Compound, Symmetry, System, experimental value, Method, Remark, Result
orthorhombic ordered WSi0.75Ge1.25, "Imm2, No. 44", external pressure of 10 GPa, -, HISS+SOC, -, theoretical VBM–CBM gap 0.0 eV
rhombohedral LaSbO3, "R3m, No. 160", -, -, PBEsol, -, formation energy -2.4 eV atom⁻¹
trigonal Al3BN3P, "P3m1, No. 156", -, -, RPA@r2SCAN, -, formation energy -1.2 eV atom⁻¹
hexagonal Ti6AuAs2, "P-62m, No. 189", -, -, r2SCAN, -, cell volume per atom 17 Å^3/atom
Ru2Rh4InGa5, I4/mmm, -, -, PET-OMat-S (machine-learned potential), -, cell volume per atom 14 Å^3/atom
trigonal Ga2Al4N3As3, "P3m1, No. 156", -, -, HSE06, -, DOS within ~0.4 eV of E_F 0.046 states/eV per atom
tetragonal ordered AlAs0.5Sb0.5, "P4/nmm, No. 129", -, -, PBEsol, doubtful, DOS within ~0.2 eV of E_F 0.369 states/eV per atom
tetragonal ordered ZnS0.5Te0.5, "P-4m2, No. 115", uniaxial [001] strain of -0.8%, -, GLLB-SC, -, theoretical smallest direct gap 1.828 eV
monoclinic Ge5C3, "Cm, No. 8", -, -, HSE06, -, theoretical VBM–CBM gap 0.0 eV
monoclinic disodium cyanamide, "C2/m, No. 12", -, -, HSE06, -, theoretical smallest direct gap 4.419 eV
Ba3P2O2Se6, P-3m1, -, -, PBEsol, without LO-TO splitting, top zone-centre optical mode 1051 cm^-1
monoclinic scandium(III) selenide, "C2/m, No. 12", -, -, HSE06, -, formation energy -1.9 eV atom⁻¹
chalcopyrite copper gallium sulfide, "I-42d, No. 122", uniaxial [110] strain of -3%, -, r2SCAN, -, "ΔE vs. the undeformed cell 5.777 meV/atom; σ (uniaxial, tension positive) -3.315 GPa"
PbSnSeS, Pmm2, +1% biaxial strain in the (100) plane, -, AM05, -, ΔE vs. the undeformed cell 1.381 meV/atom; ⟨σ_∥⟩ (tension positive) 0.858 GPa
rock-salt niobium carbide, -, -, "band gap 0 eV (a metal, no gap)", HSE06, -, theoretical VBM–CBM gap 0.0 eV
monoclinic MnCoNi2Te8, "C2/m, No. 12", -, -, HSE06, not the ground state, theoretical VBM–CBM gap 0.0 eV
trigonal Ca2Al2Se5, "P-3m1, No. 164", -, -, LDA, -, wavenumber of the lowest-lying optical phonon at the Brillouin zone centre (negative if imaginary) 34.92 cm^-1
NaSr2InI2Br4, P1, -, -, PBEsol+D3, doubtful: it includes the strain energy of another functional's geometry, formation energy -1.8 eV atom⁻¹
Ni5Ag, P4/mmm, -, -, EAM (force field), -, elastic tensor component C44 69.04 GPa; polycrystalline Poisson's ratio ν (Hill average) 0.324; longitudinal wave speed c_L in a polycrystal 4.705 km/s; v_t (polycrystal) 2.403 km/s; Debye temperature (elastic) 348.9 K
La2NiIr, Cm, -, -, r2SCAN, -, density 7.827 g cm⁻³; average nearest-neighbor distance ⟨d_NN⟩ 2.738 Å; mean interatomic distance between iridium and its 3 nearest neighbouring atoms 2.407 Å; mean interatomic distance between nickel and its 3 nearest neighbouring atoms 2.407 Å
orthorhombic WCoPt, "Imm2, No. 44", uniaxial [010] strain of +2%, -, PBEsol, without LO-TO splitting, top zone-centre optical mode 232 cm^-1
orthorhombic Hf2GeTiO8, "Cmmm, No. 65", -, -, HSE06, -, density 7.556 g cm⁻³; average nearest-neighbor distance ⟨d_NN⟩ 1.942 Å; unit-cell parameter a 6.526 Å; b-axis lattice constant 6.625 Å; lattice constant c 6.155 Å; avg. NN distance at the Ge site (6 neighbors) 1.920 Å
orthorhombic ZrRuCuZn, "Pmmm, No. 47", -, -, HSE06, -, cell volume per atom 15 Å^3/atom
monoclinic Na2LaBiS4, "P2/m, No. 10", uniaxial [100] strain of +1%, -, HSE06, -, theoretical smallest direct gap 2.865 eV